Computed values

Within LDA, spinel Cr2Se4Zn (remark: doubtful: the moment doesn't fit the electron count, so bands are partly filled on this k-mesh) is found to have a maximum spin magnetic moment on a single atom of 3.289 μB. When Cr2Se4Zn (Fd-3m) is measured, the ordered moment is 3.04 μB (for Cr, at 1.5 K, by neutron diffraction, on a powder).
Within HSE03, a (1 1 0)-oriented F6K2MgMn surface (space group C2/m) (thickness t = 12.4 Å) is found to have a maximum spin magnetic moment on a single atom of 4.238 μB.